Calculated properties

## TiSi2GeO8 (space group P-1)
LDA+U results
calculated band gap: 1.93 eV

## LiAgGa2O4 (space group P3m1), +1.2% uniaxial strain along [0001]
PBE results
calculated band gap: 0.00 eV

## Co4GaGe3 (space group R3), under biaxial strain of +2% in the (11-20) plane
LDA results
calculated band gap: 0.00 eV

## Sc2Al3B3N8 (space group Pm)
HSE06 results
calculated band gap: 3.51 eV

## B33 HfPt (space group Cmcm)
r²SCAN+rVV10 results
calculated band gap: 0.00 eV

## In5AlP2As4 (space group Pm), under biaxial strain of -2.4% in the (001) plane
r2SCAN results
calculated band gap: 0.49 eV

## Pb3Sn2S5 (space group C2/m), sheared by +2.25% between the [100] and [010] axes
HSE06 results
calculated band gap: 0.37 eV

## ordered In0.5Al0.5P (space group R3m), -1.2% strain applied along the [11-20] axis
LDA results
calculated band gap: 0.98 eV
experiment: In0.5Al0.5P (alloy, F-43m): smallest direct gap = 2.61 eV (film, 6e+17 carriers per cm³, p-type cladding layer in laser structure, photoreflectance)

## YLuAl2O6 (space group P-3m1)
PBE0@PBE results
calculated band gap: 6.18 eV

## elpasolite caesium lithium yttrium chloride
HSE06@PBE results
calculated band gap: 6.56 eV
experiment: band gap = 7.5 eV (estimate from optical spectroscopy)

## PbSnHf2O6 (space group P4/mmm), at p = 6 GPa
mBJ results
calculated band gap: 2.96 eV

## HfSn3S8, 2D sheet, biaxial in-plane strain ε = +2%
r2SCAN results
calculated band gap: 1.30 eV

## ordered W0.5Mo0.5S1.25Se0.75 (space group P3m1)
rVV10 results
calculated band gap: 0.21 eV

## ordered Ba0.5Ca0.5HfO3 (space group Pm), keeping the BaCaTi2O6 lattice
PBE results
calculated band gap: 3.86 eV

## GaAl2PAs2 (space group P3m1), under biaxial strain of -3.6% in the (0001) plane
PBEsol results
calculated band gap: 0.79 eV

## Co3Au3Sn2 (space group P-6m2), under biaxial strain of +1.5% in the (0001) plane
PW91 results
calculated band gap: 0.00 eV

## RbLiMgF4 (space group P4/mmm), at p = 2 GPa
HSE06@PBE results
calculated band gap: 7.94 eV

## GeTiO4 (space group P21/c)
PBE results
calculated band gap: 1.47 eV

## MnSnO2Br2 (space group Pmm2)
rev-vdW-DF2 results
calculated band gap: 0.00 eV

## ordered Cd0.5Zn0.5Se0.5Te0.5 (space group P3m1)
HSE06 results
calculated band gap: 0.47 eV

## orthorhombic lanthanum yttriate (space group Pnma), orthorhombic Pna2_1 symmetry before relaxation
LDA results
calculated band gap: 4.69 eV

## ordered Sb2Se1.5Te1.5 (space group P-1), under biaxial strain of +1% in the (001) plane
LDA results
calculated band gap: 0.00 eV
experiment: unstrained Sb2Se1.5Te1.5 (alloy): optical gap = 0.09 eV (optical properties)

## CsCu2Cl3 (space group Cmcm), under biaxial strain of +0.8% in the (001) plane
GLLB-SC results
calculated band gap: 4.63 eV
experiment: CsCu2Cl3 (Cmcm): optical gap = 4.33 eV (film, 90 K, optical absorption)

## Sn2ZnO3 (space group P4/nmm), at p = 2 GPa
PBE results
calculated band gap: 0.00 eV